rhombohedral ScCr₂AlO₆ [R3, #146], +0.8% uniaxial strain along [0001] / r²SCAN / net moment: 0.6 μB/atom
orthorhombic aluminum niobate (AlNbO₄) [P2₁2₁2, #18], -1% biaxial strain in the (100) plane / GGA-PBEsol / energy relative to the unstrained cell: 2.328 meV/atom / mean in-plane stress, positive in tension: -3.446 GPa
rhombohedral MgPb₄S₃Se₂ [R3m, #160] / HSE / energy of formation: -0.6 eV/atom
cubic V₆RhGa [Pm3̄, #200], -2.25% biaxial strain in the (110) plane, other dimensions held / GGA-PBEsol / density of states within about 0.2 eV of the Fermi level: 1.056 states/eV per atom / energy relative to the unstrained cell: 21.75 meV/atom / mean in-plane stress, positive in tension: -12.20 GPa
rhombohedral MgZn₄SSe₄ [R3m, #160] / GGA-PBEsol / energy of formation: -0.8 eV/atom
hexagonal lithium peroxide, -0.75% uniaxial strain along [1-100] / GGA-PBEsol / volume: 8 Å³/atom; vs experiment: unstrained LiO (P63/mmc): volume = 8.47 Å³/atom (diffraction)
tetragonal K₂CuAuC₄ [P4/mmm, #123] / PET-MAD-S 1.6+D3(BJ) (machine-learned potential) / lowest optical phonon at the zone centre (negative if imaginary): 45.59 cm⁻¹
rhombohedral Mn₂Cl₂BrI [R3m, #160] / HSE / largest spin moment on one atom: 4.582 μB
trigonal Ca₆SO₂F₆ [P3̄1m, #162] / MGGAC (remark: doubtful) / hole mass (harmonic mean over directions): 2.017 m_e
Sc4AgNi2Li [R-3m] / BEEF-vdW / density of states within about 0.2 eV of the Fermi level: 0.771 states/eV per atom
rhombohedral TiBi₂RuO₆ [R3, #146] / MACE-MPA-0 (machine-learned potential) / volume: 13 Å³/atom
monoclinic Cd₃Hg₃S₂Te₄ [Pm, #6] / PET-OMat-S+D3(BJ) (machine-learned potential) / volume: 32 Å³/atom
orthorhombic Nb₂WVO₈ [Cmmm, #65] / r²SCAN+rVV10 (remark: not the ground state) / volume: 11 Å³/atom
triclinic Sn₄BiAs₂ [P1, #1] / GGA-PBEsol / volume: 30 Å³/atom
hexagonal Zr₆CrAs₂ [P6̄2m, #189], at 5 GPa / r²SCAN / volume: 19 Å³/atom
RbIF [I4/mmm] / GGA-PBEsol / hole mass (harmonic mean over directions): 1.145 m_e